DFT results

[BEEF-vdW] vanadium dioxide(R), +2% strain along the [110] axis, no transverse cell relaxation: net magnetic moment μ = 0.33 μ_B/atom
[HISS] CuMn3 in Pm-3m, #221, in the Mn3Pt lattice: net magnetic moment μ = 2.99 μ_B/atom
[PBEsol+U] manganese sulfide (MnS) in Cmc21, #36, in the MnSe lattice: net magnetic moment μ = 0.00 μ_B/atom
[PBEsol+SOC] Ba3Mn2O8 in R-3m: net magnetic moment μ = 0.31 μ_B/atom
[WC] ε-tricobalt nitride: net magnetic moment μ = 0.66 μ_B/atom
[SOGGA] AuPtRuV in Pmmm, #47, ε_biax = -1.5% in the (100) plane: net magnetic moment μ = 0.12 μ_B/atom
[PBEsol] MnFeInGa in Pmmm: net magnetic moment μ = 1.15 μ_B/atom
[r²SCAN] L21 Co2SiTi: net magnetic moment μ = 0.50 μ_B/atom; vs observed: saturation moment per atom = 0.49 μB (L2_1)
[HISS] barium iron tantalate (Ba2FeTaO6) in Fm-3m, #225 (remark: not the ground state): net magnetic moment μ = 0.50 μ_B/atom
[PBEsol+SOC] AuCaMnSi2 in I-4m2, #119: net magnetic moment μ = 0.69 μ_B/atom
[PBEsol] EuCoGe3 in I4mm: net magnetic moment μ = 1.33 μ_B/atom
[r²SCAN] cubic tetranickel nitride, ε_biax = -2.4% in the (001) plane: net magnetic moment μ = 0.36 μ_B/atom
[rVV10] MoTe4V in P-6m2, #187: net magnetic moment μ = 0.16 μ_B/atom
[r²SCAN] CuO7P2Zn in P1, #1: net magnetic moment μ = 0.09 μ_B/atom
[PBEsol+SOC] CoNiO2Te2 in P4mm, #99: net magnetic moment μ = 0.12 μ_B/atom
[r²SCAN+rVV10] BCo2NiY in P4/mmm, #123, in the YRh2NiB lattice: net magnetic moment μ = 0.58 μ_B/atom
[GAM] TiAl3-type Pd3V: net magnetic moment μ = 0.47 μ_B/atom
[r²SCAN] Ag3Ni2 in R-3m, #166 (remark: doubtful): net magnetic moment μ = 0.27 μ_B/atom
[r²SCAN] CuMnNNi2 in P4/mmm, #123 (remark: not the ground state): net magnetic moment μ = 0.84 μ_B/atom
[LDA] As2Cd2CuO8 in P-1, #2: net magnetic moment μ = 0.00 μ_B/atom
[r²SCAN+SOC] CuF4Mg in P21/c, #14: net magnetic moment μ = 0.17 μ_B/atom
[r²SCAN] KSmTe2 in R-3m: net magnetic moment μ = 1.25 μ_B/atom
[PBEsol] BaNi2Si2O7 in I4/mmm (remark: not the ground state): net magnetic moment μ = 0.33 μ_B/atom
[PBEsol] Gd2La2O3N in Pm: net magnetic moment μ = 1.70 μ_B/atom
[r²SCAN+SOC] copper(III) fluoride (CuF3) in C2/m, #12: net magnetic moment μ = 0.50 μ_B/atom
[r²SCAN+SOC] antiperovskite Mn3InN in Pm-3m: net magnetic moment μ = 2.10 μ_B/atom; vs observed: saturation moment per atom = 0.618 μB (perovskite, ferromagnetic, per Mn atom)
[r²SCAN+D3(BJ)] CuRhF4 in Cmmm: net magnetic moment μ = 0.00 μ_B/atom
[HSE06] AlCo2Ge in P4/mmm, #123, in the Co2AlSi lattice: net magnetic moment μ = 0.37 μ_B/atom
[r²SCAN] TiCu3 in P4/mmm (remark: doubtful): net magnetic moment μ = 0.39 μ_B/atom
[HSE06] Mn3Te4 in R-3m, #166: net magnetic moment μ = 1.86 μ_B/atom
[HSE06] L10 FePt in P4/mmm, at 6 GPa: net magnetic moment μ = 1.82 μ_B/atom; vs observed: FePt (P4/mmm) at ambient pressure: net moment = 1.7 μB/atom
[LDA] MnCo2Ga3 in P4/mmm, -1.2% biaxial strain in the (110) plane: net magnetic moment μ = 0.40 μ_B/atom